First-principles data

HSE06 hybrid DFT run on B3 magnesium telluride, -1.5% uniaxial deformation along [111] finished: V/N = 33 A^3/atom; vs experimental value: unstrained MgTe (P63mc): volume 33.00 Å³/atom (diffraction)
GFN1-xTB (tight binding) run on PbGe14Si [P3m1], at 1 GPa finished: V/N = 25 A^3/atom
r2SCAN meta-GGA run on BaCd3O4 [Cmmm] finished: V/N = 15 A^3/atom
DFT (PBEsol) run on MgLuCu2 [P4/mmm] finished: V/N = 17 A^3/atom
rVV10 run on C17Fe5PdO16 [P-1] finished: V/N = 14 A^3/atom
EAM (force field) run on W2CoAg [Pmm2], at 8 GPa finished: V/N = 15 A^3/atom
DFT-LDA run on CO2 [Cmce], at 1 GPa finished: V/N = 11 A^3/atom; vs experimental value: CO2 (Pa-3) at ambient pressure: volume 14.82 Å³/atom (150 K, diffraction)
PET-MAD-S 1.6 (machine-learned potential) run on Cu2ZnO4 [I41/a], -1.2% (001) biaxial strain finished: V/N = 10 A^3/atom
Stillinger-Weber (force field) run on Zn4S2SeTe [Aem2] finished: V/N = 23 A^3/atom
DFT (PBEsol) run on Sr2FeAsO6 [I4/m], ferromagnetic (001) planes stacked antiferromagnetically finished: V/N = 11 A^3/atom
HSE06 hybrid DFT run on Fe7InN2 [Fm-3m], +1.5% biaxial strain in the (001) plane (remark: doubtful) finished: V/N = 12 A^3/atom
HSE06 hybrid DFT run on Nb2Mo5 [C2/m] finished: V/N = 16 A^3/atom
MACE-MPA-0 (machine-learned potential) run on Nb3Si [I-4] finished: V/N = 17 A^3/atom; vs experimental value: Nb3Si (Pm-3m): volume 18.79 Å³/atom (diffraction)
PET-MAD-S 1.6 (machine-learned potential) run on Ga2TeSe [Ima2] finished: V/N = 27 A^3/atom
PET-OMat-S (machine-learned potential) run on Ti3TaAl2N2 [P-3m1], P-3m1-ordered, unlike-pair fraction 0% finished: V/N = 13 A^3/atom
DFT (PBEsol) run on Sn2GeSe3 [C2/c] finished: V/N = 25 A^3/atom
PET-OMat-S (machine-learned potential) run on Ta4Cr3 [I4/mmm] finished: V/N = 15 A^3/atom
PET-OMAD-S (machine-learned potential) run on Li3AsO4 [P-43n] finished: V/N = 10 A^3/atom
PET-MAD-S 1.6 (machine-learned potential) run on GaAlP2 [P3m1], -1% (0001) biaxial strain finished: V/N = 20 A^3/atom
PET-OMAD-S (machine-learned potential) run on GST124 (GeSb2Te4) [I-4m2] finished: V/N = 31 A^3/atom
GFN1-xTB (tight binding) run on Bi3SbSeTe5 [Pm], +1% (001) biaxial strain finished: V/N = 30 A^3/atom
r2SCAN meta-GGA run on Sc6Co3AsP2 [C2], at 7.5 GPa finished: V/N = 16 A^3/atom
DFT (PBEsol) run on KCaSn2O6 [Cmmm] finished: V/N = 13 A^3/atom
rev-vdW-DF2 run on CoI3 [C2/m] finished: V/N = 30 A^3/atom